Simulation summary

compound	space group	case	theory	remark	result	experiment
SmBi2O4Cl	P4/mmm	-	DFT-HSE06	-	total magnetic moment per atom 0.62 Bohr magnetons per atom	-
Na2MgGeS4	I-42m	-	DFT-r2SCAN	-	mean atomic volume 20.7 Å3/atom	-
triclinic C40H42	P-1	-	rVV10	-	mean atomic volume 8.8 Å3/atom	volume = 9.24 Å³/atom (100 K, diffraction)
cubic FeIr3	Pm-3m	+2.25% biaxial strain in the (111) plane, other dimensions held	DFT-PBEsol	-	total magnetic moment per atom 0.00 Bohr magnetons per atom	-
orthorhombic CoRuNi2	Pmm2	Pmm2 order	DFT-PBEsol	-	mean atomic volume 11.2 Å3/atom	-
tetragonal BeCu2SiS4	I-4	-	DFT-PBEsol	-	energy relative to the ordered I-42m structure -32.86 meV atom⁻¹	-
tetragonal La2FeGaC	P4/mmm	-	vdW-DF2	-	formation energy per atom -0.38 eV/atom	-
Cs4RbKP2	P-6m2	-	vdW-DF3-opt2	doubtful: it includes the strain energy of another functional's geometry	formation energy per atom -0.27 eV/atom	-
tetragonal Pd10AlGaAs2	I4/mmm	-	DFT-PBEsol	-	formation energy per atom -0.56 eV/atom	-
tetragonal MgSc3Pt2	P4/mmm	-	DFT-PBEsol	-	formation energy per atom -0.84 eV/atom	-
orthorhombic AgIn2AsS4	Pmn21	-	MACE-MPA-0 (machine-learned potential)	doubtful: it relaxed to a cell whose proportions differ from the given one's by over 8%	formation energy per atom -0.18 eV/atom	-
Cr2MoVN4	P-6m2	-	vdW-DF2	-	N(E) within ~0.2 eV of EF 0.578 states/eV per atom	-